Computed values

* monoclinic LaNCl (No. 12): r2SCAN+rVV10 energy of formation -2.0 eV per atom
* tetragonal TlGaTe$_{2}$ (No. 140): r2SCAN+rVV10 energy of formation -0.4 eV per atom
* tetragonal Li$_{4}$SnS$_{4}$ (No. 121): r2SCAN+rVV10 energy of formation -1.1 eV per atom
* Cd(IO3)2 (Cc): r2SCAN+rVV10 calculated least direct gap 3.57 eV
* (11$\bar{2}$0)-oriented hexagonal Pt$_{2}$BiSb surface (No. 187): RPBE adsorption energy of O by RPBE 1.54 eV, adsorption energy of OH by RPBE 0.55 eV, adsorption energy of O less that of OH by RPBE 0.99 eV
* cubic ordered CsI$_{0.5}$Br$_{0.5}$ (No. 225): HSE calculated least direct gap 5.37 eV
* (001)-oriented tetragonal Zr$_{2}$Bi surface (No. 139): r2SCAN+rVV10 work function 4.3 eV
* orthorhombic Er$_{3}$Ni$_{2}$Bi$_{3}$ (No. 44): GGA-PBEsol energy of formation -0.7 eV per atom
* orthorhombic PdGeP (No. 61): r2SCAN+rVV10 energy of formation -0.3 eV per atom
* (110)-oriented cubic NiRuAl$_{2}$ surface (No. 225): RPBE adsorption energy of Cl by RPBE -0.93 eV, adsorption energy of OH by RPBE -0.48 eV, adsorption energy of Cl less that of OH by RPBE -0.45 eV
* monoclinic Pt$_{3}$Zn (No. 10): r²SCAN volume 15 Å³ per atom [observed: Pt3Zn (Pm-3m): volume 14.75 Å³/atom (diffraction)]
* NdIrGe2 (Immm), (001) surface: r²SCAN adsorption energy of whole CH4 in r2SCAN -0.20 eV
* SrCaNi4 (R-3m), interstitial H: r²SCAN binding energy of one added H atom 0.56 eV, volume that one added H atom takes up 5.0 Å³, change of the cell's net moment with one H atom added -0.29 μB
* hexagonal La$_{3}$CuGeS$_{7}$ (No. 173): HSE calculated band gap 2.7 eV [observed: band gap 2.57 eV]
* Ge solute in (001)-oriented Si (−1.5% strain) in contact with H at Δμ = −0.15 eV: VASP (PBE) surface energy 0.391 J/m², clearing potential -0.934 eV, mean surface stress 0.645 N/m, distance to a phase boundary 0.050 eV, segregation energy -0.0388 eV
* trigonal LiNb$_{2}$Se$_{4}$ (No. 164): r²SCAN calculated band gap 0.0 eV